Simulation summary

(100) tetragonal BaO2 surface, 20.8 Å film / GGA-PBEsol / electron affinity χ: 1.79 eV
(001) FeSSe surface (P2_13, No. 198), 11.0 Å film / TASK / electron affinity χ: 3.70 eV
WMo3Se4Te4, neutral Te vacancy (site 2 of 4) in a sheet, 72-atom cell / r²SCAN (remark: doubtful) / electron affinity χ: 4.63 eV
CdI2 (R-3m, No. 166), ultrathin sheet, 3 layers / r²SCAN+D3(BJ) / electron affinity χ: 3.81 eV
(110) AlPd2SbZr2 surface (I-42d, No. 122), 11.0 Å film / mTASK / electron affinity χ: 3.26 eV
S4Se2Sn3 (C2/m, No. 12), ultrathin sheet, 2 layers / r²SCAN+D3(BJ) / electron affinity χ: 5.19 eV
(110) zinc-blende BePo surface, 8.2 Å film / HSE / electron affinity χ: 3.06 eV
MoTe2 (P-6m2, No. 187), ultrathin sheet, 2 layers / LDA / electron affinity χ: 4.02 eV [experiment: MoTe2 (P63/mmc): electron affinity = 4.14 eV (film, 5.6 nm, UPS valence edge combined with the Tauc gap)]